DFT results

When CoNi2B3 (Amm2) (+1% biaxial strain in the (001) plane) is calculated with SevenNet-l3i5 (machine-learned potential), the cell volume per atom is 8.1 Å3/atom.

We ran PET-MAD-S 1.6 (machine-learned potential) on BaMgF<sub>2</sub>Br<sub>2</sub> (Cm, no. 8) and found that its ΔH<sub>f</sub> is -3.10 eV atom⁻¹.

When MoRu11 (R32) (+1% uniaxial strain along [1-100]) is calculated with PET-OMAD-S (machine-learned potential), the cell volume per atom is 13.5 Å3/atom.

When hexagonal GST (P-3m1, no. 164) (+1% uniaxial deformation along [11-20]) is calculated with rev-vdW-DF2, the average lateral strain is -0.279 %.

We ran PBE+D3(BJ) on WMoS<sub>2</sub>Se<sub>2</sub> (P-6m2, no. 187) (biaxially strained by -3% in the (0001) plane) and found that its lattice parameter a is 3.115 Å, its unit-cell parameter c is 12.59 Å, its crystallographic density D<sub>x</sub> is 7.875 g/cc, its average distance from each atom to its closest neighbor is 2.451 Å, its shortest S–neighbor distance in the first coordination shell is 2.400 Å and its first-shell S bond distance (max.) is 2.400 Å.

We ran DFT-PBEsol on NbN (niobium nitride) (Fm-3m, no. 225) and found that its crystallographic density D<sub>x</sub> is 8.460 g/cc, its average distance from each atom to its closest neighbor is 2.189 Å, its lattice parameter a is 4.378 Å and its minimum Nb–neighbor distance d<sub>min</sub> is 2.189 Å. When it is measured, the density is 8.47 g/cm³ (fcc) and a = 4.41 Å (NaCl type (B1)).

We ran DFT-PBEsol on Mg<sub>4</sub>Se<sub>3</sub>Te (Cm, no. 8) (biaxially strained by -1.5% in the (001) plane) and found that its lattice parameter a is 15.50 Å, its cell length b is 4.244 Å, its unit-cell parameter c is 7.511 Å, its crystallographic density D<sub>x</sub> is 3.493 g/cc, its average distance from each atom to its closest neighbor is 2.585 Å and its shortest Mg–neighbor distance in the first coordination shell is 2.552 Å.

When Mn<sub>2</sub>Mo<sub>2</sub>O<sub>7</sub> (Fdd2, no. 43) is calculated with DFT-r2SCAN, the net magnetization is 0.73 μ_B/atom.

We ran DFT-PBE on calcite-type vanadium borate (R-3c, no. 167) (biaxially strained by +2.4% in the (0001) plane) and found that its mean density of states in a window of roughly ±0.2 eV centred on E<sub>F</sub> is 0.417 states/eV per atom, its DOS spin polarization near E<sub>F</sub> is 100 % and its highest spin magnetic moment among all atomic sites is 1.918 Bohr magnetons.

When W<sub>3</sub>MoGeSi<sub>7</sub> (Pm, no. 6) (biaxially strained by -2% in the (010) plane) is calculated with DFT-PBEsol, the mean density of states in a window of roughly ±0.4 eV centred on E<sub>F</sub> is 0.125 states/eV per atom, the energy difference ΔE with respect to the unstrained lattice is 20.80 meV atom⁻¹ and the average in-plane normal stress (+ tensile, − compressive) is -12.86 GPa.

We ran DFT-PBE on wurtzite zinc oxide (P6<sub>3</sub>mc, no. 186) (external pressure of 5 GPa) and found that its calculated lowest direct bandgap is 0.771 eV. In experiments on ZnO (P63mc) at ambient pressure, the band gap is 3.37 eV (powder, 10 K, photoluminescence).

When WSiC<sub>2</sub> (P3m1, no. 156) is calculated with SevenNet-l3i5 (machine-learned potential), the lowest q = 0 optical phonon frequency ν<sub>opt</sub> (minus sign if imaginary) is 41.88 cm-1.

We ran TPSS on NbHg (Pmma, no. 51) and found that its mean density of states in a window of roughly ±0.2 eV centred on E<sub>F</sub> is 0.849 states/eV per atom and its mean Fermi velocity ⟨v<sub>F</sub>⟩ is 3.256 10⁵ m/s.

We ran DFT-PBE on GeSi<sub>2</sub>N<sub>4</sub> (Pm, no. 6) ((100) in-plane biaxial strain of +2.4%, no out-of-plane cell relaxation) and found that its average distance from each atom to its closest neighbor is 1.786 Å, its shortest N–neighbor distance in the first coordination shell is 1.750 Å and its first-shell N bond distance (max.) is 1.878 Å.

We ran PET-MAD-S 1.6 (machine-learned potential) on In<sub>6</sub>AlP<sub>7</sub> (R3m, no. 160) and found that its cell volume per atom is 24.9 Å3/atom.

We ran MACE-MPA-0 (machine-learned potential) on Cu<sub>2</sub>CN<sub>2</sub> (I4/mmm, no. 139) (biaxially strained by -0.75% in the (100) plane) and found that its energy difference ΔE with respect to the unstrained lattice is -16.74 meV atom⁻¹ and its average in-plane normal stress (+ tensile, − compressive) is 0.397 GPa.

We ran vdW-DF-cx on NiMo (Pm-3m, no. 221) and found that its mean density of states in a window of roughly ±0.2 eV centred on E<sub>F</sub> is 1.543 states/eV per atom and its mean Fermi velocity ⟨v<sub>F</sub>⟩ is 3.357 10⁵ m/s.

We ran DFT-r2SCAN on KLaNbRuO6 (F-43m) (+1.5% uniaxial strain along [111]) and found that its calculated band gap is 0.00 eV.

We ran HSE06@PBE on t-zirconia (+1.2% uniaxial deformation along [001]) and found that its calculated band gap is 6.13 eV. When unstrained ZrO2 (tetragonal, P42/nmc) is measured, the band gap is 5.8 eV.

We ran MACE-MPA-0 (machine-learned potential) on ZrGeSi<sub>2</sub>O<sub>8</sub> (P3, no. 143) and found that its cell volume per atom is 19.0 Å3/atom.

When Cd<sub>2</sub>SSe (Cm, no. 8) is calculated with DFT-PBE, the harmonic mean of the directional hole effective masses is 0.277 m0.

We ran DFT-PBEsol on rock-salt yttrium nitride and found that its lattice parameter a is 4.848 Å, its crystallographic density D<sub>x</sub> is 5.998 g/cc and its average distance from each atom to its closest neighbor is 2.424 Å. In the lab, it shows a = 4.877 Å (NaCl type, 296 K) and a density of 5.89 g/cm³ (X-ray density).

We ran DFT-PBEsol on Fe2Sb (P4/nmm) and found that its calculated band gap is 0.00 eV.

We ran PET-OMat-S (machine-learned potential) on Ba<sub>2</sub>HfO<sub>4</sub> (I4/mmm, no. 139) and found that its cell volume per atom is 17.1 Å3/atom.